Computed values

Compound & Symmetry & System & Method & Remark & Electrical resistivity at 300 K [uOhm cm] & experiment \\
\hline
Zn3AuCa2 & R-3m & - & r2SCAN & - & 16 & - \\
AlZn2Cu & I-4m2 & - & r2SCAN & - & 6 & - \\
AlW & P4/nmm & - & PBEsol & - & 15 & - \\
SnCu6Sb & Fm-3m & fixed Rh6SnSb cell & PBEsol & - & 10 & - \\
Ta4ZnGeC2 & P-6m2 & - & PBEsol & - & 54 & - \\
SnPd & P63/mmc & - & PBEsol & - & 11 & - \\
Ti2Nb2CN2 & Imm2 & - & r2SCAN & - & 48 & - \\
W5Ta2 & R-3m & - & PBEsol & - & 4 & - \\
GaIrLaN & P4/nmm & fixed LaPtGaN cell & r2SCAN & - & 70 & - \\
SnAlTi2 & I-4m2 & - & r2SCAN & - & 26 & - \\
InRu3Sc4 & P4/mmm & - & PBEsol & - & 14 & - \\
Ag3Pd2La & P6/mmm & - & PBEsol & - & 13 & - \\
SnAuZr6 & Pm-3 & - & r2SCAN & - & 40 & - \\
Ir & - & +1.6% axial strain along [110] at fixed cross-section & r2SCAN & - & 5 & unstrained Ir (Fm-3m): resistivity 4.7 μΩ cm (polycrystal, 273 K, handbook value) \\
PtCoGe2Si2 & R-3m & - & r2SCAN & - & 21 & - \\
Mo2N & P63/mmc & - & PBEsol & - & 29 & - \\
SnLaO & P4/nmm & - & PBEsol & doubtful & 37 & - \\
W2P3 & P-6m2 & - & r2SCAN & - & 37 & - \\
GaZnNi & P42/mmc & - & PBEsol & - & 7 & - \\
Zn3Ti4 & P6/mmm & - & PBEsol & doubtful & 51 & - \\
LiMoTa2 & P4/mmm & fixed Ta2MoZn cell & r2SCAN & - & 27 & - \\
InAu2Mg3 & P4/mmm & - & r2SCAN & - & 8 & - \\
Mo3Ti3Ge2Si & P-62m & - & PBEsol & - & 105 & - \\
PtMgAs & F-43m & - & PBEsol & - & 25 & - \\
Al6CuAg3 & P-3m1 & - & PBEsol & - & 10 & - \\
ordered Zr0.5Ti0.5N & P-3m1 & - & r2SCAN & - & 23 & - \\
Sn2InTe3 & P-3m1 & - & PBEsol & doubtful & 52 & - \\
Hf2CN & Pnnm & - & PBEsol & - & 33 & - \\
SnV4B2Se & P-6m2 & - & PBEsol & - & 29 & - \\
Sr4Ga2Al & R-3m & - & r2SCAN & - & 83 & - \\
Al9CuMo2 & P312 & - & PBEsol & doubtful & 199 & - \\
Sc2SbS & P-6m2 & - & PBEsol & - & 34 & - \\